Computed values

Compound & Space group & System & Theory & Remark & Result & expt. \\
\hline
BaPbTi2O6 & P4mm & - & GGA-PBE & - & density 6.591 g/cc; mean nearest-neighbour (NN) spacing 2.049 angstrom; unit cell dimension a 3.933 angstrom; c-axis lattice parameter 8.733 angstrom; Pb-site bond length averaged over the 12 nearest neighbours 2.873 angstrom & - \\
LaNi2BiSi & I4mm & - & PET-OMat-S (machine-learned potential) & - & volume per atom 19.5 Å³/atom & - \\
cubic AgTl2CrF6 & Fm-3m, No. 225 & - & PBE+U & - & maximum spin magnetic moment on a single atom 2.930 μB & - \\
beta-silicon nitride & - & [0001] axis strained uniaxially by +1% & GGA-PBE & without LO-TO splitting & highest Γ-point phonon frequency 1019 cm-1 & unstrained Si3N4 (P63/m): highest zone-centre phonon 1047 cm⁻¹ (Raman) \\
orthorhombic NbVO4 & Cmmm, No. 65 & +0.75% isotropic strain within the (001) plane & GGA-PBEsol & not the ground state; doubtful & electronic density of states near the Fermi level (within about 0.4 eV) 0.674 states/eV per atom & - \\
tetragonal PbSiGe2 & P-4m2, No. 115 & - & revPBE & - & electronic density of states near the Fermi level (within about 0.4 eV) 0.112 states/eV per atom & - \\
hexagonal boron nitride & P-6m2, No. 187 & - & PET-MAD-S 1.6 (machine-learned potential) & doubtful: it includes the strain energy of another functional's geometry & formation energy -1.41 eV/atom & BN (c-BN (cubic)): formation enthalpy -266.8 kJ/mol, or -1.383 eV/atom (298 K, fluorine bomb calorimetry) \\
InPbI3 & Cmcm & - & GGA-PBEsol & - & density 5.964 g/cc; mean nearest-neighbour (NN) spacing 3.226 angstrom; unit cell dimension a 4.566 angstrom; lattice constant b 14.77 angstrom; c-axis lattice parameter 11.61 angstrom; In-site bond length averaged over the 8 nearest neighbours 3.579 angstrom & - \\